- AlAsO4 (I-4): vdW-DF-C09 softest optical mode frequency at q = 0 (negative if unstable) 158.0 cm^-1
- GeSi2N4 (Pm), -0.5% biaxial strain in the (100) plane: PET-OMat-S (machine-learned potential) atomic volume 11 A^3/atom
- Hf2MoRu3Si3 (Amm2): PET-OMAD-S (machine-learned potential) ΔHf -0.8 eV per atom
- TiAg2 (I4/mmm), at 9 GPa: PBEsol calculated E_gap 0.0 eV
- MgLaLuS₄ (I4mm): PBEsol density 5.155 g cm⁻³, mean distance to the closest neighbouring atom 2.482 Å, a 4.607 Å, lattice parameter c 14.16 Å, average S-site bond length (2 nearest neighbors) 2.462 Å
- YScB4N6 (Cm): LDA (remark: doubtful: it includes the strain energy of another functional's geometry) ΔHf -1.5 eV per atom
- SnVS2Se2 (P-3m1): PBE+D3(BJ) total magnetic moment per atom 0.2 Bohr magnetons per atom
- Ba₂SrTi₃O₉ (Pmm2), +1% [010] uniaxial strain: MACE-MPA-0 (machine-learned potential) E_strain 0.775 meV per atom, σ_uniaxial (tensile > 0) 1.905 GPa
- FeCo₂Pd (P4mm): PBEsol total magnetic moment per atom 1.6 Bohr magnetons per atom
- TaW2N3 (P-62c), +1.2% biaxial strain in the (0001) plane: MACE-MPA-0 (machine-learned potential) E_strain 7.263 meV per atom, direction-averaged in-plane stress σip (positive for tension) 9.067 GPa
- KAuO2 (P-3m1): PBEsol density 7.291 g cm⁻³, mean distance to the closest neighbouring atom 2.362 Å, a 3.434 Å, lattice parameter c 5.979 Å, average K-site bond length (8 nearest neighbors) 2.871 Å [expt.: KAuO2 (Pmmm): density = 7.06 g/cm³ (X-ray powder diffraction)]
- HfSnO₄ (P4̄m2): GW (G0W0@PBE) calculated E_gap 3.1 eV
- gamma-MoC: MACE-MPA-0 (machine-learned potential) ΔHf -0.1 eV per atom [expt.: formation enthalpy = -8.4 kJ/mol, or -0.0435 eV/atom (simple hexagonal, 298 K)]
- Ta₂O₅ (Cmmm), P2/m before relaxation: WC atomic volume 14 A^3/atom [expt.: Ta2O5 (Pmmm): volume = 12.73 Å³/atom (diffraction)]
- AgPb4O4Cl, sheet, -0.5% biaxial strain in its plane: PBE E_strain 0.295 meV per atom, mean in-plane stress (σxx + σyy)/2 (negative in compression) -0.206 N/m
- lithium niobite (LiNbO₂), -0.5% equibiaxial strain in (0001): HSE06@PBE calculated E_gap 2.4 eV